First-principles data

Formula & Symmetry & Case & Functional & Remark & Result & observed \\
\hline
K2NiF4-type Ba$_2$SnO$_4$ & - & - & SOGGA11-X & - & calculated direct gap E$_g$,dir 6.840 eV & - \\
Sr$_2$MgN$_6$C$_6$O$_6$ & R$\bar{3}$ & - & DFT (PBEsol) & - & bulk elastic modulus 70 GPa & - \\
Ta$_2$Si & I4/mcm & biaxially strained by -1.2% in the (110) plane & PET-OMAD-S (machine-learned potential) & - & average volume per atom 15.6 A^3/atom & - \\
Sc2CS & R-3m & - & SevenNet-l3i5 (machine-learned potential) & - & average volume per atom 15.5 A^3/atom & - \\
SnGe$_6$C & Cm & - & GFN1-xTB (tight binding) & - & average volume per atom 21.8 A^3/atom & - \\
GaAl$_3$P$_2$As$_2$ & Pmm2 & external pressure of 4.5 GPa & DFT (PBEsol) & - & lowest zone-centre optic mode frequency (negative when imaginary) 69.88 cm⁻¹; orientation-averaged phonon thermal conductivity at 300 K 29.99 W m⁻¹ K⁻¹; average κ$_L$ at 300 K (isotopically pure) 30.25 W m⁻¹ K⁻¹ & - \\
AlSnTe3 & P-31m & - & DFT (LDA) & without LO-TO splitting & highest optical phonon frequency at Γ 281 cm⁻¹ & - \\
Cd2Sn3O8 & C2/m & at 6 GPa & DFT (PBEsol) & - & lowest zone-centre optic mode frequency (negative when imaginary) 98.78 cm⁻¹; mean high-frequency relative permittivity 4.428; long-wavelength refractive index n$_∞$ averaged over polarisation directions 2.104 & - \\
MnRu$_2$Sb & Fm$\bar{3}$m & - & SevenNet-l3i5 (machine-learned potential) & - & average volume per atom 15.2 A^3/atom & - \\
wurtzite-kesterite Ag$_2$ZnSnS$_4$ & - & biaxially strained by +1.5% in the (001) plane & DFT (r2SCAN) & without LO-TO splitting & highest optical phonon frequency at Γ 347 cm⁻¹ & - \\
Ti3Ta3C4Si2 & P3m1 & - & vdW-DF-cx & - & electronic density of states near the Fermi level (within about 0.4 eV) 0.358 states/eV per atom & - \\
pyrite-type SiO2 & Pa-3 & - & DFT (PBEsol) & - & average volume per atom 7.4 A^3/atom & SiO2 (P3221): volume = 12.56 Å³/atom (298 K, diffraction) \\
MgS$_2$ & Pa$\bar{3}$ & - & MACE-MPA-0+D3(BJ) (machine-learned potential) & - & formation energy per atom -1.09 eV atom⁻¹ & - \\
Na$_4$BaP$_2$ & R$\bar{3}$m & - & r2SCAN+SOC & - & calculated direct gap E$_g$,dir 1.441 eV & - \\
ordered Zr$_{0.75}$Hf$_{0.25}$Si & Pm & - & hybrid DFT (HSE06) & - & calculated band gap 0.00 eV & - \\
AgGa3As2S2 & P-4m2 & - & v2-sregTM & - & average electron effective mass 0.09 m_0 & - \\